Pb7Cl2F12 (P-6): calculated and measured properties

Volume: calculated: r2SCAN meta-GGA 17.22 Å³/atom | expt.: 17.36 Å³/atom (diffraction); 17.32 Å³/atom (diffraction)
Lattice constant a: calculated: HSE06 hybrid DFT 10.37 Å | expt.: 10.274 Å (single crystal, X-ray diffraction); 10.267 Å (diffraction)
Density: calculated: r2SCAN meta-GGA 8.03 g/cm³ | expt.: 8.19 g/cm³ (single crystal, measured density)
Lattice constant c: calculated: HSE06 hybrid DFT 4.013 Å | expt.: 3.988 Å (single crystal, X-ray diffraction)